* Cu6In2SnSb (copper indium tin antimonide) (P-6m2): r2SCAN-L (remark: doubtful: it includes the strain energy of another functional's geometry) formation energy 0.11 eV per atom
* PtAlNi (P3m1): RPA@PBEsol (remark: doubtful: it includes the strain energy of another functional's geometry) formation energy -0.37 eV per atom
* UFeS3 (uranium iron sulfide) (Cmcm), +2.4% uniaxial deformation along [001], cell otherwise fixed: PBEsol+SOC density of states within about 0.2 eV of the Fermi level 1.435 states/eV per atom, largest spin moment on one atom 1.543 μB, largest orbital moment on one atom, in size 1.892 μB
* CaSeO4 (I41/a): r2SCAN meta-GGA formation energy -1.84 eV per atom; vs measured: CaSeO4 (phase not stated): formation enthalpy = -1120 kJ/mol
* Co-Ag-Sn compound CoAgSn6 (R-3): HSE06 hybrid DFT formation energy 0.19 eV per atom
* Au2InAsSe4 (I-4): HSE06 hybrid DFT calculated band gap 0.85 eV
* InSc4N5 (indium scandium nitride) (I4/m), (001)-plane biaxial strain: +0.75%: DFT (PBEsol) hole mass (harmonic mean over directions) 0.432 m_e, energy relative to the unstrained cell 1.496 meV/atom, mean in-plane stress, positive in tension 2.965 GPa
* Hf3CoO (hafnium cobalt oxide) (Cmcm): HISS density of states within about 0.2 eV of the Fermi level 0.333 states/eV per atom
* Nb-Al compound Nb2Al (I4/mmm): OFR2 density of states within about 0.2 eV of the Fermi level 1.047 states/eV per atom, mean Fermi velocity 2.757 10⁵ m/s
* LiCu2SbS4 (I-42m): HSE06 hybrid DFT calculated band gap 1.28 eV
* HfCuGa (P-62m): MACE-MPA-0 (machine-learned potential) volume 16.1 Å³ per atom
* cesium tribromide (CsBr3) (R-3m): r2SCAN meta-GGA volume 59.2 Å³ per atom
* Sn2Zn3Se2Te3 (C2/m): r2SCAN meta-GGA volume 25.2 Å³ per atom
* stannite Cu2HgGeS4 (I-42m), (110)-plane biaxial strain: -2%: r2SCAN meta-GGA volume 19.4 Å³ per atom; vs measured: unstrained Cu2HgGeS4 (I-42m): volume = 19.84 Å³/atom (diffraction)
* CdV2O4 (cadmium vanadium oxide) (Cmcm): DFT (PBEsol) (remark: not the ground state; doubtful) magnetic moment 0.14 μB per atom
* PoSe2 (R-3m), uniaxial strain ε = +3% along [1-100]: rev-vdW-DF2 energy relative to the unstrained cell 4.417 meV/atom, uniaxial stress, positive in tension 1.639 GPa